Calculated properties

crystal, space group, functional, result, measured
SnSb2Te4, R-3m, rev-vdW-DF2, cell volume per atom 33 Å³/atom, volume = 31.94 Å³/atom (diffraction)
YAl2Cu3O6, C2/m, PBE+U, average electron effective mass 0.56 mₑ, -
YSc2In2N5, R-3m, GGA-PBEsol, a 3.293 Å; c-axis lattice parameter 39.29 Å; density 6.460 g/cm^3; nearest-neighbor distance averaged over all atoms 2.296 Å; distance from nitrogen to the closest atom in its first coordination shell 2.254 Å; longest N bond length in the first coordination shell 2.345 Å, -
W3Nb, Pm-3m, LDA, density of states N(E) averaged over approximately E_F ± 0.2 eV 1.393 states/eV per atom; average Fermi velocity 3.450 10⁵ m/s, -
antifluorite beryllium carbide, -, PET-OMAD-S (machine-learned potential), cell volume per atom 7 Å³/atom, volume = 6.77 Å³/atom (diffraction)
ordered Si0.5Ge0.5, P3m1, GGA-PBEsol, cell volume per atom 21 Å³/atom, -
Mg2AsCl, R3m, PET-OMat-S+D3(BJ) (machine-learned potential), G_H 8.92 GPa; Young's modulus E in the Hill approximation 24.33 GPa; elastic tensor component C11 73.32 GPa; elastic tensor component C12 43.69 GPa; elastic tensor component C13 16.49 GPa; elastic tensor component C33 25.03 GPa, -
WHfS2Se2, P-6m2, PBE+D3(BJ), density 7.900 g/cm^3; nearest-neighbor distance averaged over all atoms 2.543 Å; a 3.372 Å; c-axis lattice parameter 12.48 Å; mean bond length between the Hf site and its 6 nearest neighbours 2.626 Å, -